Computed values

| formula | space group | case | functional | cell volume per atom [Å3/atom] | measured |
|---|---|---|---|---|---|
| 1T-PtS$_{2}$ | - | - | rVV10 | 19.1 | volume 18.26 Å³/atom (diffraction) |
| Sn3Ge5 | P-4m2 | +1.5% biaxial strain in the (110) plane | PBEsol | 27.6 | - |